formula  symmetry  case  lab value  theory  remark  result
Ta2LiAgO6  Cmmm  pressure: 6 GPa  -  GGA-PBE  -  longest center-to-vertex distance in the Ag coordination polyhedron 2.723 Å; change in cell volume -3.514 %
AlTi4GeC2  P-6m2  -  -  LDA  -  average volume per atom 13.0 Å3/atom
Ta2C  Fd-3m  -  Ta2C (P-3m1): formation enthalpy -203 kJ/mol (298 K)  PET-OMat-S (machine-learned potential)  -  E_form -0.52 eV/atom
ilmenite-type LiAsO3  -  -  -  GGA-PBEsol  -  calculated minimum direct band gap 3.856 eV
Ti3SrO6  P4/mmm  -  -  TPSS  -  magnetic moment per atom 0.19 μB per atom
B1 CaSe  -  -  -  GGA-PBE  -  average volume per atom 26.6 Å3/atom
CoFeB  Cm  uniaxially strained by -0.8% along [010]  -  PET-OMat-S (machine-learned potential)  -  strain energy E_s 0.557 meV/atom; longitudinal stress in uniaxial tension (+) or compression (−) -2.460 GPa
Ni3PtSi4  Pm  strained +2.25% in shear between [100] and [010]  -  SevenNet-l3i5 (machine-learned potential)  -  strain energy E_s 1.547 meV/atom; tangential stress 1.697 GPa
CuAl  P4/mmm  -  CuAl (C2/m): volume 14.03 Å³/atom (diffraction)  GGA-PBEsol  -  average volume per atom 13.0 Å3/atom
YBiO2Te  I4mm  uniaxially strained by +2.4% along [100]  -  HSE06@PBE  -  calculated minimum direct band gap 1.939 eV
In2Au  P-3m1  -  In2Au (Fm-3m): volume 22.91 Å³/atom (diffraction)  PET-OMat-S (machine-learned potential)  doubtful: it relaxed to a cell whose proportions differ from the given one's by over 8%  average volume per atom 25.1 Å3/atom
Sn2PbBaO6  I-42m  -  -  PBE+D3  -  calculated electronic band gap 0.94 eV